Simulation summary

* Nb [Im-3m]: GFN1-xTB (tight binding) volume 19.1 Å³/atom; vs measured: volume = 17.98 Å³/atom (diffraction)
* rutile TiO2 [P42/mnm], -2% uniaxial strain along [100]: MS2 calculated smallest direct gap 2.336 eV; vs measured: unstrained TiO2 (rutile, P42/mnm): smallest direct gap = 3.2 eV
* orthorhombic GeO2 [C2221, orthorhombic]: GGA-PBEsol energy of formation -1.67 eV/atom; vs measured: GeO2 (phase not stated): formation enthalpy = -558 kJ/mol (298 K)
* monoclinic GeSi2O6 [C2, monoclinic], +1.2% uniaxial deformation along [100]: GGA-PBE (remark: doubtful) hole mass (harmonic mean over directions) 3.485 m_e
* hexagonal LiBaAs [P-6m2, hexagonal], biaxially strained by +1.2% in the (0001) plane: GGA-PBE (remark: without LO-TO splitting) top optical phonon 323 cm-1
* WC-type NbN: GGA-PBE volume 10.9 Å³/atom; vs measured: volume = 10.44 Å³/atom (diffraction)
* ZrS2, 2D form, biaxial strain ε_∥ = -1%: GGA-PBE ionization energy 6.39 eV
* trigonal AlB2P2N [P3m1, trigonal]: MACE-MPA-0 (machine-learned potential) (remark: doubtful: it relaxed to a cell whose proportions differ from the given one's by over 8%) energy of formation -0.06 eV/atom
* MgZn7O8 [Pm], -0.5% uniaxial strain along [001]: WC hole mass (harmonic mean over directions) 0.561 m_e
* trigonal K2PdC2 [P-3m1, trigonal]: PET-OMat-S+D3(BJ) (machine-learned potential) elastic constant C44 6.04 GPa, Poisson's ratio (Hill average) 0.318
* tetragonal Na2Si2O5 [P4/mmm, tetragonal]: AM05 (remark: doubtful: it includes the strain energy of another functional's geometry) energy of formation -2.19 eV/atom; vs measured: Na2Si2O5 (phase not stated): formation enthalpy = -2470.1 kJ/mol (298.15 K, solution calorimetry)
* tetragonal LaCrAsS [P4/nmm, tetragonal]: PET-OMat-S (machine-learned potential) bulk modulus 42 GPa